Simulation summary

r2SCAN, for one domain at 0 K run on LaGaAlN3 (space group Cc) finished: magnitude of the longitudinal piezoelectric coefficient d_33 along c = 2.0 pC/N
r2SCAN+U run on chromic oxide (Cr2O3) (space group R-3c) finished: calculated direct gap E_g^dir = 3.10 eV [experiment: Cr2O3 (corundum, R-3c): smallest direct gap = 3.2 eV (film, 300 K, UV-Vis-IR absorption)]